Within PBEsol, AlBr4I2MgTl (space group C2) (remark: without LO-TO splitting) is found to have a highest zone-center phonon of 310 cm⁻¹.
Ag2AuCo (space group R3m) (on the lattice of PtAuAg2) was studied in PBEsol, where its lowest optical phonon at the zone centre (negative if imaginary) equals 40.37 cm⁻¹.
Within PBEsol, SZn (space group P3m1) (+3.6% shear strain between [0001] and [1-100]) is found to have a static dielectric constant of 9. Measurements on unstrained SZn (F-43m) find a static permittivity of 8.9 (300 K, oscillator fit to infrared reflectivity).
Within r²SCAN, Al2IrPt (space group Cmmm) is found to have a density of states within about 0.2 eV of the Fermi level of 0.219 states/eV per atom, a mean Fermi velocity of 9.724 10⁵ m/s, a Drude plasma energy (mean over directions) of 6.760 eV and a resistivity times mean free path, ρλ (mean over directions) of 12.14 10⁻¹⁶ Ω m².
Within r²SCAN+D3(BJ), AlGa2InSe3Te (space group Cm) is found to have a shortest distance from In to its first shell of neighbours of 2.577 Å and a longest distance from In to its first shell of neighbours of 2.761 Å.
CsFRb2Te (space group P4/mmm) was studied in PBEsol, where its hole mass (harmonic mean over directions) equals 0.551 m_e, its shear modulus (Hill average) equals 11.60 GPa, its Young's modulus (Hill average) equals 29.05 GPa, its elastic constant C11 equals 37.30 GPa and its elastic constant C12 equals 12.55 GPa.
Within r²SCAN, CuHfNiPt (space group F-43m) is found to have a volume of 15 Å³ per atom.
Within optB88-vdW, C2HfZr2 (space group C2/m) is found to have a volume of 16 Å³ per atom.
Within LDA, BCCs (space group P-6m2) (remark: without LO-TO splitting) is found to have a highest zone-center phonon of 780 cm⁻¹.
Within SCAN, Al2GaN2P (space group Cm) is found to have a theoretical smallest direct gap of 0.496 eV.
Within PBEsol, Br2H4O2Zn (space group C2/m) is found to have a density of 3.219 g/cm³, a mean distance to the nearest neighbour of 1.390 Å, a lattice constant a of 9.183 Å, a lattice constant b of 8.494 Å, a lattice constant c of 3.782 Å and a β of the conventional cell of 114.0 °.
Within LAK, CCuNb2S2 (space group P3m1) (at 5 GPa) is found to have a theoretical band gap of 0.0 eV.